## ordered BiOBr<sub>0.5</sub>Cl<sub>0.5</sub> (Imma)
PBE+D3(BJ) results
ε<sub>∞</sub> (isotropic average): 6.432
polarization-averaged long-wavelength refractive index: 2.536

## spinel trisilicon tetranitride
DFT-PBEsol results
ε<sub>∞</sub> (isotropic average): 5.302
polarization-averaged long-wavelength refractive index: 2.303
refractive index difference n<sub>e</sub> − n<sub>o</sub>: 0.000
experimental value: Si3N4 (amorphous): electronic permittivity = 4.2, refractive index = 2.05

## ordered Sc<sub>0.5</sub>Al<sub>0.5</sub>N (R-3m)
DFT-PBE results
ε<sub>∞</sub> (isotropic average): 7.983

## rock-salt NaCl
DFT-PBE results
ε<sub>∞</sub> (isotropic average): 2.517
polarization-averaged long-wavelength refractive index: 1.587
refractive index difference n<sub>e</sub> − n<sub>o</sub>: 0.000
experimental value: electronic permittivity = 2.2, refractive index = 1.544 (rocksalt, white light)

## tausonite (strontium titanium oxide)
DFT-PBE results
ε<sub>∞</sub> (isotropic average): 6.335
polarization-averaged long-wavelength refractive index: 2.517
refractive index difference n<sub>e</sub> − n<sub>o</sub>: 0.000
experimental value: electronic permittivity = 5.2 (perovskite), refractive index = 2.49 (average index, visible); SrTiO3 (phase not stated): size of the birefringence = 0.0024 (single crystal, fully 18O-substituted, approximate low-temperature maximum, under 1.40 kV/cm along [110], rotating analyzer)

## HfZrTiSiO8 (I-4m2)
DFT-PBE results
ε<sub>∞</sub> (isotropic average): 4.566
polarization-averaged long-wavelength refractive index: 2.137
refractive index difference n<sub>e</sub> − n<sub>o</sub>: 0.149

## Ca<sub>2</sub>CdC<sub>3</sub>N<sub>6</sub> (C2/m)
DFT-PBEsol results
ε<sub>∞</sub> (isotropic average): 3.795
polarization-averaged long-wavelength refractive index: 1.948

## ZnSiN<sub>2</sub> (zinc silicon nitride) (P3m1)
DFT-PBE results
remark: doubtful
ε<sub>∞</sub> (isotropic average): 6.111

## ordered In<sub>0.25</sub>Ga<sub>0.75</sub>N (P-43m)
DFT-PBEsol results
remark: doubtful
ε<sub>∞</sub> (isotropic average): 7.191
polarization-averaged long-wavelength refractive index: 2.682

## SrZrO<sub>2</sub> (R3m)
DFT-PBEsol results
remark: doubtful
ε<sub>∞</sub> (isotropic average): 17.18
polarization-averaged long-wavelength refractive index: 4.145

## Cs<sub>2</sub>PtClF<sub>5</sub> (I4mm)
DFT-PBEsol results
ε<sub>∞</sub> (isotropic average): 2.508
polarization-averaged long-wavelength refractive index: 1.584
refractive index difference n<sub>e</sub> − n<sub>o</sub>: 0.031

## InAl2N3 (Cmc21)
r2SCAN+D3(BJ) results
ε<sub>∞</sub> (isotropic average): 5.030
polarization-averaged long-wavelength refractive index: 2.243

## ordered YSc<sub>0.5</sub>Al<sub>0.5</sub>N<sub>2</sub> (Cm)
DFT-PBE results
ε<sub>∞</sub> (isotropic average): 6.398
polarization-averaged long-wavelength refractive index: 2.529

## ordered Cs<sub>0.25</sub>Rb<sub>0.75</sub>H (Pm-3m)
DFT-r2SCAN results
ε<sub>∞</sub> (isotropic average): 2.699
polarization-averaged long-wavelength refractive index: 1.643
refractive index difference n<sub>e</sub> − n<sub>o</sub>: 0.000

## BaTe<sub>2</sub>O<sub>6</sub> (Cmcm)
DFT-PBEsol results
ε<sub>∞</sub> (isotropic average): 4.694
polarization-averaged long-wavelength refractive index: 2.167

## epsilon-lutetium sesquisulfide
DFT-PBEsol results
ε<sub>∞</sub> (isotropic average): 6.708
polarization-averaged long-wavelength refractive index: 2.590
refractive index difference n<sub>e</sub> − n<sub>o</sub>: -0.017

## ScBr<sub>2</sub>Cl (Pm)
r2SCAN+D3(BJ) results
ε<sub>∞</sub> (isotropic average): 3.535
polarization-averaged long-wavelength refractive index: 1.880

## ordered Sc<sub>0.5</sub>In<sub>0.5</sub>N (P3m1)
DFT-PBEsol results
remark: doubtful
ε<sub>∞</sub> (isotropic average): 7.676

## ordered PbZr<sub>0.5</sub>Ti<sub>0.5</sub>O<sub>3</sub> (P4mm)
DFT-PBE results
ε<sub>∞</sub> (isotropic average): 6.171
polarization-averaged long-wavelength refractive index: 2.484
refractive index difference n<sub>e</sub> − n<sub>o</sub>: -0.085
experimental value: PbZr0.5Ti0.5O3 (alloy, P4mm): refractive index = 2.54 (film, ellipsometry at 633 nm); PbZr0.5Ti0.5O3 (perovskite, P4mm): electronic permittivity = 5.64 (film, spectroscopic ellipsometry)

## PbTiO<sub>3</sub> (lead titanium oxide) (R3m)
DFT-PBE results
ε<sub>∞</sub> (isotropic average): 7.185
polarization-averaged long-wavelength refractive index: 2.681
refractive index difference n<sub>e</sub> − n<sub>o</sub>: -0.206
experimental value: PbTiO3 (P4mm): electronic permittivity = 7 (300 K), refractive index = 2.668 (ceramic, at 633 nm, 300 K, ellipsometry)

## YScIn<sub>2</sub>N<sub>4</sub> (Pmm2)
DFT-PBEsol results
ε<sub>∞</sub> (isotropic average): 9.332
polarization-averaged long-wavelength refractive index: 3.055

## CaMg<sub>2</sub>N<sub>2</sub> (calcium magnesium nitride) (P-3m1)
DFT-r2SCAN results
ε<sub>∞</sub> (isotropic average): 5.154
polarization-averaged long-wavelength refractive index: 2.270
refractive index difference n<sub>e</sub> − n<sub>o</sub>: 0.094

## half-Heusler TiPtGe (F-43m)
DFT-r2SCAN results
remark: doubtful
ε<sub>∞</sub> (isotropic average): 17.51
polarization-averaged long-wavelength refractive index: 4.184

## RbNaTiO<sub>3</sub> (C2/c)
DFT-PBEsol results
ε<sub>∞</sub> (isotropic average): 3.422
polarization-averaged long-wavelength refractive index: 1.850

## ordered GaAl<sub>0.5</sub>In<sub>0.5</sub>O<sub>3</sub> (R3)
DFT-PBEsol results
ε<sub>∞</sub> (isotropic average): 4.247
polarization-averaged long-wavelength refractive index: 2.061
refractive index difference n<sub>e</sub> − n<sub>o</sub>: -0.054

## ordered Li<sub>2</sub>Se<sub>0.5</sub>S<sub>0.5</sub> (P4/mmm)
DFT-PBEsol results
ε<sub>∞</sub> (isotropic average): 4.182
polarization-averaged long-wavelength refractive index: 2.045
refractive index difference n<sub>e</sub> − n<sub>o</sub>: 0.000

## wurtzite GeC (P63mc)
DFT-PBEsol results
ε<sub>∞</sub> (isotropic average): 7.990
polarization-averaged long-wavelength refractive index: 2.827
refractive index difference n<sub>e</sub> − n<sub>o</sub>: 0.061

## Al<sub>3</sub>P<sub>2</sub>Sb (I-4m2)
DFT-PBEsol results
remark: doubtful
ε<sub>∞</sub> (isotropic average): 9.809
polarization-averaged long-wavelength refractive index: 3.132

## ferroelectric LiNbO3 (R3c)
DFT-PBEsol results
ε<sub>∞</sub> (isotropic average): 5.483
polarization-averaged long-wavelength refractive index: 2.341
refractive index difference n<sub>e</sub> − n<sub>o</sub>: -0.036
experimental value: electronic permittivity = 4.5 (single crystal, at 1060 nm, square of refractive index at 1.06 um), refractive index = 2.286 (single crystal, n0), size of the birefringence = 0.086 (single crystal, at 633 nm)

## cubic perovskite potassium zinc trifluoride
PBE+D2 results
ε<sub>∞</sub> (isotropic average): 2.357
polarization-averaged long-wavelength refractive index: 1.535
refractive index difference n<sub>e</sub> − n<sub>o</sub>: 0.000
experimental value: electronic permittivity = 2.17 (single crystal, infrared reflectivity at room temperature), refractive index = 1.53 (at 589 nm)

## Sc<sub>2</sub>AlN<sub>3</sub> (C2/m)
DFT-PBEsol results
remark: doubtful
ε<sub>∞</sub> (isotropic average): 9.513

## antifluorite disodium selenide
DFT-PBE results
ε<sub>∞</sub> (isotropic average): 3.919
polarization-averaged long-wavelength refractive index: 1.980
refractive index difference n<sub>e</sub> − n<sub>o</sub>: 0.000